First-principles data

w-BN (No. 186); HSE06@PBE; calculated minimum direct band gap 9.912 eV [experimental value: BN (hexagonal (layered), P63/mmc): smallest direct gap = 6.42 eV (film, 300 K, photocurrent excitation spectroscopy)]